Compound, Space group, System, Functional, Remark, Result, measured
Zr3Ni3Sb4, "I-43d, #220", "(1 1 0) slab, non-spin-polarized", r2SCAN, -, E_vac − E_F 4.52 eV, -
κ-Ga2O3, "Pna21, #33", -, TASK, -, calculated E_gap 4.19 eV, band gap = 4.9 eV (κ)
Sc6AsS5, C2/m, -, "r²SCAN, with independent particles", -, film extinction coefficient at 365 nm 0.99; thin-film refractive index (n) at λ = 365 nm 2.44, -
Li2SnSe3, "Cc, #9", -, phonons at Γ and the response to a field (r²SCAN+rVV10), -, DC dielectric constant specified in the AMSET settings 8.0; effective polar optical phonon energy ħω_po 28 meV, -
AgCd2AlTe4, "I-42m, #121", -, r2SCAN, -, "a-axis lattice thermal conductivity at 300 K (r2SCAN, phonon BTE) 2.33 W m-1 K-1; component of the lattice thermal conductivity tensor along b at 300 K (DFT-r2SCAN, BTE) 2.33 W m-1 K-1; c-axis phonon thermal conductivity κ_ph at T = 300 K (Boltzmann transport equation, r²SCAN meta-GGA) 2.30 W m-1 K-1; κ-weighted median phonon MFP (r2SCAN, BTE, 300 K) 115.0 nm; average lattice thermal conductivity κ_L at 300 K without isotope scattering (Boltzmann transport equation, r2SCAN) 2.33 W m-1 K-1; Γ_4ph/Γ_total of heat-carrying phonons at 300 K (r2SCAN, BTE) 23.8 %", -
alpha-PbO2-type MgF2, -, (1 1 0) slab, r2SCAN, -, surface energy per unit area 0.81 J/m², -
V6GaC4, "Cmcm, #63", -, r2SCAN, -, mass per unit volume 6.16 g/cm³; E_compound − E_competing phases 50 meV per atom; E_coh per atom 6.15 eV atom⁻¹; density of states at the Fermi level 0.51 per eV per atom, -
ordered Sc0.5Al0.5N, "Pna21, #33", -, "r²SCAN with independent particles and HSE06's gap, at long wavelengths", -, Δn(ω→0) in the IPA 0.031; independent-particle refractive index in the long-wavelength limit 2.24, -
ThNbC2, "Pnma, #62", -, anisotropic Eliashberg theory in PBEsol, -, superconducting transition temperature from anisotropic Eliashberg theory 0.4 K, -
ZrCuGe, "Pnma, #62", -, r2SCAN, -, √⟨v_F²⟩ 3.89 10⁵ m/s; intraband plasma frequency for a-axis polarisation 3.77 eV; b-axis plasma frequency 2.70 eV; c-axis plasma frequency 2.83 eV, -
Fe5B2, "Cmmm, #65", (0 6 1) slab, r²SCAN+rVV10, -, surface energy per unit area 3.00 J/m², -
cubic Laves phase YCo2, -, -, r2SCAN, -, magnetic moment 0.67 μ_B/atom, "YCo2 (amorphous): saturation moment per atom = 1.07 μB (per Co atom, extrapolated to 0 K)"
Ta2Mo2C3, "C2/m, #12", -, "the Boltzmann equation for a metal (on r²SCAN's electron-phonon coupling, with PBEsol's spin-orbit correction)", -, "r2SCAN electron mean free path at 300 K, including any spin-orbit correction 3.2 nm; intrinsic (phonon-limited) resistivity ρ_e-ph at T = 300 K (r²SCAN plus SOC correction, if any) 49.61 μΩ·cm; ρ(300 K) for 8 nm × 8 nm wire (r2SCAN, SOC-corrected where applicable) 59.5 μΩ·cm; Drude relaxation time at 300 K (r2SCAN, with any spin-orbit correction) 6.4 fs; resistivity anisotropy ρ_max/ρ_min 1.35; minimum eigenvalue of the electron-phonon resistivity tensor ρ_e-ph at 300 K 44.34 μΩ·cm", -
Sc5ZrN4, "C2/m, #12", -, "r²SCAN, with independent particles", -, film extinction coefficient at 248 nm 1.24; thin-film refractive index (n) at λ = 248 nm 2.36, -
Sc3Te2Se2, "C2/m, #12", -, "Ziman's formula (on r²SCAN's electron-phonon coupling, with PBEsol's spin-orbit correction)", -, "relative increase in electron-phonon resistivity with temperature at 300 K in r²SCAN (spin-orbit correction included, if any) 0.365 % per K", -
CrSbO4, Cmmm, -, r²SCAN+U, -, mass per unit volume 6.09 g/cm³; E_compound − E_competing phases 10 meV per atom, -
PbS3, "P21/m, #11", -, r²SCAN+rVV10, -, magnetic moment 0.00 μ_B/atom, -
Fe5(PO4)4, "P-1, #2", -, r2SCAN, -, V/N 12.1 Å³ per atom, -
Ca2Ti3O8, "C2/m, #12", -, HSEsol, -, V/N 12.0 Å³ per atom, -
V12O29, "C2/m, #12", -, r2SCAN, -, shear modulus G 43 GPa; Young's modulus of elasticity 110 GPa, -
CdNi2O4, "I41/amd, #141", start: HSE06, G₀W₀@HSE06, -, "QP energy gap E_g from HSE06-based G0W0 1.86 eV; minimum direct quasiparticle gap within a single spin channel (G_0W_0, HSE06 starting point) 2.28 eV; spin splitting of the conduction band edge (HSE06+G0W0) 0.51 eV; splitting between majority- and minority-spin valence band edges in HSE06-based G0W0 0.82 eV", -
SrAg5, "P6/mmm, #191", -, r2SCAN, -, V/N 21.6 Å³ per atom, volume = 21.47 Å³/atom (diffraction)
Ag2NiF6, "P21/c, #14", (0 1 3) slab, r2SCAN, -, E_vac − E_F 7.08 eV, -
Sb, "Im-3m, #229", (2 1 1) slab, r²SCAN+rVV10, -, surface energy per unit area 0.18 J/m², -
Ti8CN7, "Fm-3m, #225", -, "phonons alone in r²SCAN, at 300 K", -, "r2SCAN electron mean free path at 300 K, including any spin-orbit correction 4.3 nm; ρ_ph(300 K) 20.89 μΩ·cm", -
Sc6CP2, "P21/c, #14", (1 0 -3) slab, r2SCAN, -, surface energy per unit area 1.34 J/m², -
BaAg2MnV2O8, "P-3, #147", -, r²SCAN+U, the magnetic order is undecided, max. atomic moment 4.18 Bohr magnetons; magnetic polarization J 0.30 T; energy change from FM to the most stable non-FM ordering 0.0 meV per magnetic atom, -
ordered Mg0.75Zn0.25Se, "I-42m, #121", -, r2SCAN, -, mass per unit volume 3.71 g/cm³; E_compound − E_competing phases 14 meV per atom; E_coh per atom 3.39 eV atom⁻¹, -
ScNi4P3, "P4/mmm, #123", -, r2SCAN, -, magnetic moment 0.00 μ_B/atom, -
body-centered orthorhombic BeH2, -, -, r2SCAN, -, r2SCAN electronic dielectric constant 3.13, -
YAuSi, P63mc, -, PBEsol, -, formation enthalpy -0.91 eV atom⁻¹, -
La2SiP, Cmcm, (111) surface, r2SCAN, -, surface energy per unit area 0.74 J/m², -